{"formula": "orthorhombic Na2PtO3", "sg": "Fddd", "xc": "DFT-r2SCAN", "formation energy per atom [eV atom⁻¹]": -1.33}
{"formula": "monoclinic B4Se5S", "sg": "P21/c", "xc": "HSE06+D3", "calculated band gap Eg [eV]": 2.41}
{"formula": "tetragonal TiOSe", "sg": "P4/nmm", "xc": "r²SCAN+rVV10", "volume per atom [Å^3/atom]": 15.1}
{"formula": "tetragonal Cs2MgI4", "sg": "I4/mmm", "xc": "HSEsol", "magnetic moment per atom [Bohr magnetons per atom]": 0.00}
{"formula": "monoclinic Tl2Sn2S3", "sg": "C2/c", "xc": "DFT-HSE06", "calculated band gap Eg [eV]": 1.08}
{"formula": "tetragonal strontium hafnate", "sg": "I4/mcm", "xc": "r²SCAN+U", "calculated band gap Eg [eV]": 4.70, "expt.": "SrHfO3 (cubic perovskite, Pm-3m): band gap = 6.1 eV"}
{"formula": "half-Heusler TaRhSn", "xc": "r²SCAN with spin-orbit coupling", "valley splitting energy at the top of the valence band with the r2SCAN meta-GGA [meV]": 0.000}
{"formula": "monoclinic cesium dititanate", "sg": "C2/m", "xc": "DFT-r2SCAN", "volume per atom [Å^3/atom]": 18.0}
{"formula": "Li2CrO3", "sg": "P-1", "xc": "r²SCAN+U", "calculated minimum vertical gap between the valence and conduction bands [eV]": 0.12}
{"formula": "tetragonal LuNiAlSi2", "sg": "I-4m2", "xc": "DFT-r2SCAN", "modulus of rigidity [GPa]": 59.3, "E-modulus [GPa]": 154}
{"formula": "tetragonal YAg3", "sg": "I4/mmm", "xc": "DFT-r2SCAN", "crystallographic density Dx [g/cc]": 8.51, "cohesive energy [eV atom⁻¹]": 3.39, "Fermi-level density of states [per eV per atom]": 0.51}
{"formula": "tetragonal SrIr2SnSi", "sg": "P4/nmm", "xc": "DFT-r2SCAN", "incompressibility [GPa]": 140}
{"formula": "Ta5Ni4P4", "sg": "I4/m", "xc": "DFT-r2SCAN", "magnetic moment per atom [Bohr magnetons per atom]": 0.00}
{"formula": "rhombohedral TlBiCd2O6", "sg": "R3", "xc": "DFT-r2SCAN", "formation energy per atom [eV atom⁻¹]": -1.06}
{"formula": "Nb9Cu", "sg": "R-3m", "xc": "DFT-PBEsol", "crystallographic density Dx [g/cc]": 8.78, "Fermi-level density of states [per eV per atom]": 1.32}
{"formula": "IrSn2", "sg": "Fm-3m", "xc": "DFT-PBE", "volume per atom [Å^3/atom]": 22.2, "expt.": "volume = 21.22 Å³/atom (diffraction)"}